First-principles data

Calculations on rock salt SnTe in Fm-3m, cubic with DFT-PBEsol yield a ΔE_f of -0.30 eV/atom. In experiments on SnTe (Fm-3m), the formation enthalpy is -61.3 kJ/mol (298 K).

With SevenNet-l3i5 (machine-learned potential), we obtain for SrAg2Te2 in C2/c, monoclinic a ΔE_f of -0.70 eV/atom.

Calculations on Cd3Be2Se5 in Imm2, orthorhombic with mBEEF (remark: doubtful: it includes the strain energy of another functional's geometry) yield a ΔE_f of -0.71 eV/atom.

Calculations on CsInZnF6 in P312, trigonal with DFT-r2SCAN yield a ΔE_f of -2.80 eV/atom.

With r²SCAN+rVV10, we obtain for Nb2Re2STe7 in P3m1 a ΔE_f of -0.28 eV/atom.

Calculations on tetragonal YOCl in P4/nmm with DFT-HSE06 (remark: doubtful: it includes the strain energy of another functional's geometry) yield a ΔE_f of -3.28 eV/atom. Experiment gives YOCl (P4/nmm) a formation enthalpy of -1005 kJ/mol (powder, 298 K, solution calorimetry in 4 N HCl).

With SevenNet-l3i5 (machine-learned potential), we obtain for La2YLi3O6 in C2/m a ΔE_f of -2.76 eV/atom.

With DFT (LDA), we obtain for Ir3TiAl4 in P2/m (remark: doubtful: it includes the strain energy of another functional's geometry) a ΔE_f of -0.72 eV/atom.

With DFT-r2SCAN, we obtain for Ba2N6BrCl in Pm a ΔE_f of -1.06 eV/atom.

Calculations on CaYCo in Cmcm, orthorhombic (FM) with MS0 (remark: doubtful: it includes the strain energy of another functional's geometry) yield a ΔE_f of -0.11 eV/atom.

With DFT-HSE06, we obtain for LaLuTa2N4O2 in Fmm2, orthorhombic (remark: doubtful: it includes the strain energy of another functional's geometry) a ΔE_f of -2.01 eV/atom.

With rSCAN, we obtain for YNiAu4 in F-43m, cubic (remark: doubtful: it includes the strain energy of another functional's geometry) a ΔE_f of -0.21 eV/atom.